Simulation summary

compound	symmetry	experiment	theory	bulk modulus B_0 [GPa]
TiCoBi	F-43m	-	DFT (PBEsol)	138
Heusler SnTiRu2	-	-	DFT (r2SCAN)	228
TaWSb2	P-6m2, No. 187	-	MACE-MPA-0 (machine-learned potential)	161
Co8PtFe2Mn	Pmm2, No. 25	-	PET-OMat-S (machine-learned potential)	141
Gd3LaO6	Pm, No. 6	-	MACE-MPA-0 (machine-learned potential)	116
ordered YSc0.5Al0.5N2	P2/m, No. 10	-	DFT (PBEsol)	189
zinc-blende gallium monophosphide	-	bulk modulus 88.7 GPa	GFN1-xTB (tight binding)	69
fcc gold	-	bulk modulus 166 GPa (approximate)	DFT (PBEsol)	176